Simulation summary

TaNb₂C₃ (C2/m), C2/m ordered phase by DFT (PBE) -> volume 11.3 Å^3/atom
ordered Ga₀.₆Al₀.₄Sb (R3m), uniaxially strained by +1.5% along [112̄0] by DFT (PBE) -> volume 30.4 Å^3/atom
Ga₂NAs (R3m) by DFT-LDA -> volume 16.4 Å^3/atom
delta′-Ti2N (I41/amd) by PET-OMat-S (machine-learned potential) -> volume 12.8 Å^3/atom; vs experiment: volume 12.58 Å³/atom (diffraction)
ordered In₀.₅Ga₁.₅O₃ (Cm) by MACE-MPA-0+D3(BJ) (machine-learned potential) -> volume 11.6 Å^3/atom
alpha-silicon nitride by DFT-LDA -> volume 10.3 Å^3/atom; vs experiment: volume 10.49 Å³/atom (diffraction)
AlBN2 (P3m1), -2% biaxial strain in the (0001) plane by DFT (PBEsol) -> volume 7.9 Å^3/atom
ordered Cd₀.₆₂₅Zn₀.₃₇₅S₀.₁₂₅Se₀.₈₇₅ (R3m), -1.2% (0001) biaxial strain by Stillinger-Weber (force field) -> volume 24.9 Å^3/atom